{"compound": "tetragonal Mg-La-Al compound Mg₄LaAl₃", "space_group": "P4/mmm", "system": "-3% biaxial strain parallel to (100)", "method": "DFT (r2SCAN)", "V/N [Å3/atom]": 23.1}
{"compound": "hexagonal Y-Zn-Sn compound YZnSn", "space_group": "P6₃/mmc", "system": "-0.5% biaxial strain parallel to (0001)", "method": "MACE-MPA-0 (machine-learned potential)", "V/N [Å3/atom]": 23.0}
{"compound": "tetragonal La-Au compound La₃Au₂", "space_group": "I4/mmm", "method": "HISS", "V/N [Å3/atom]": 30.5}
{"compound": "tetragonal TiTl₂FCl₄", "space_group": "P4/mmm", "method": "DFT (r2SCAN)", "V/N [Å3/atom]": 27.5}
{"compound": "tetragonal Hf-Ni-Zn compound Hf₄Ni₃Zn", "space_group": "P4/mmm", "method": "DFT (r2SCAN)", "V/N [Å3/atom]": 16.2}
{"compound": "Ti3SnO", "space_group": "Pm-3m", "method": "DFT-PBEsol", "V/N [Å3/atom]": 14.4}
{"compound": "MnAl3", "space_group": "P42/mnm", "system": "-0.8% biaxial strain in the (001) plane", "method": "DFT-PBEsol", "V/N [Å3/atom]": 15.8}
{"compound": "CaRuC", "space_group": "P4/nmm", "system": "at 3 GPa", "method": "DFT (r2SCAN)", "V/N [Å3/atom]": 18.1}
{"compound": "tetragonal scandium titanium zinc nitride Sc₂TiZnN", "space_group": "P4/mmm", "method": "MS-B86bl", "V/N [Å3/atom]": 16.1}
{"compound": "tetragonal Pt₂SeO", "space_group": "P4/mmm", "method": "DFT-PBEsol", "V/N [Å3/atom]": 15.0}
{"compound": "tetragonal Fe-Co-Mn-Ni compound Fe₆Co₂MnNi", "space_group": "I4mm", "system": "71% unlike-species pairs, I4mm ordering", "method": "DFT-PBEsol", "V/N [Å3/atom]": 10.9}
{"compound": "tetragonal Zr-Ir-Co compound Zr₂IrCo", "space_group": "P4/mmm", "method": "PET-OMat-S (machine-learned potential)", "V/N [Å3/atom]": 17.3}
{"compound": "monoclinic AuSbS", "space_group": "C2/m", "method": "DFT-PBEsol", "V/N [Å3/atom]": 23.1}
{"compound": "Ni2CoSn", "space_group": "F-43m", "method": "SevenNet-0 (machine-learned potential)", "V/N [Å3/atom]": 13.0}
{"compound": "tetragonal sodium erbium oxide NaErO₂", "space_group": "I4₁/amd", "method": "DFT-PBEsol", "V/N [Å3/atom]": 13.1, "experiment": "NaErO2 (C2/c): volume = 13.45 Å³/atom (diffraction)"}
{"compound": "tetragonal ditantalum silicide (Ta₂Si)", "space_group": "I4/mcm", "system": "+1.6% strain applied along the [100] axis", "method": "hybrid DFT (HSE06)", "V/N [Å3/atom]": 16.1}
{"compound": "monoclinic ordered Sn₁.₅Ge₂.₅Pb₃", "space_group": "Cm", "method": "DFT-PBEsol", "V/N [Å3/atom]": 32.7}
{"compound": "Ru13Ir3", "space_group": "P4/mmm", "method": "DFT (r2SCAN)", "V/N [Å3/atom]": 14.3}
{"compound": "hexagonal In-Sn compound In₃Sn", "space_group": "P6₃/mmc", "method": "DFT (r2SCAN)", "V/N [Å3/atom]": 26.7}
{"compound": "tetragonal Cu₂BeGeS₄", "space_group": "I4̄", "method": "DFT (r2SCAN)", "V/N [Å3/atom]": 17.1}
{"compound": "tetragonal Cr-Pd compound CrPd₃", "space_group": "I4/mmm", "system": "at 2.5 GPa", "method": "PET-OMat-S (machine-learned potential)", "V/N [Å3/atom]": 14.6}
{"compound": "triclinic KHSO₃", "space_group": "P1̄", "method": "DFT-PBEsol", "V/N [Å3/atom]": 13.4}
{"compound": "monoclinic Cr-Fe-Pd compound Cr₂Fe₅Pd₃", "space_group": "P2/m", "method": "CHGNet 0.3.0 (machine-learned potential)", "V/N [Å3/atom]": 12.7}
{"compound": "tetragonal PtPb₂O₂F₂", "space_group": "I4/mmm", "method": "DFT (r2SCAN)", "V/N [Å3/atom]": 15.8}
{"compound": "orthorhombic Mn₂LaSiN", "space_group": "Cmcm", "method": "DFT (r2SCAN)", "V/N [Å3/atom]": 16.0}
{"compound": "MnB2", "space_group": "Pmmn", "method": "DFT (r2SCAN)", "V/N [Å3/atom]": 7.8, "experiment": "MnB2 (P6/mmm): volume = 7.92 Å³/atom (diffraction)"}
{"compound": "tetragonal SnZrSi₂O₈", "space_group": "I4̄", "system": "+1.5% biaxial strain parallel to (001)", "method": "DFT (r2SCAN)", "V/N [Å3/atom]": 10.0}
{"compound": "trigonal Li₂TeF₆", "space_group": "P3̄1m", "system": "67% unlike-species pairs, P3̄1m ordering", "method": "SevenNet-0 (machine-learned potential)", "V/N [Å3/atom]": 12.1}
{"compound": "tetragonal Sc-Ni-Bi compound ScNiBi₂", "space_group": "P4/nmm", "method": "DFT (r2SCAN)", "V/N [Å3/atom]": 22.3}
{"compound": "trigonal mercury(II) sulfide (HgS)", "space_group": "P3m1", "method": "DFT (r2SCAN)", "V/N [Å3/atom]": 26.1, "experiment": "HgS (F-43m): volume = 25.05 Å³/atom (diffraction)"}
{"compound": "trigonal yttrium scandium gallium nitride YSc₄GaN₆", "space_group": "P3m1", "method": "hybrid DFT (HSE06)", "V/N [Å3/atom]": 11.5}
{"compound": "monoclinic Cd₃AsCl₃", "space_group": "Pm", "method": "PET-OMAD-S (machine-learned potential)", "V/N [Å3/atom]": 31.0, "experiment": "Cd3AsCl3 (Pnma): volume = 26.93 Å³/atom (diffraction)"}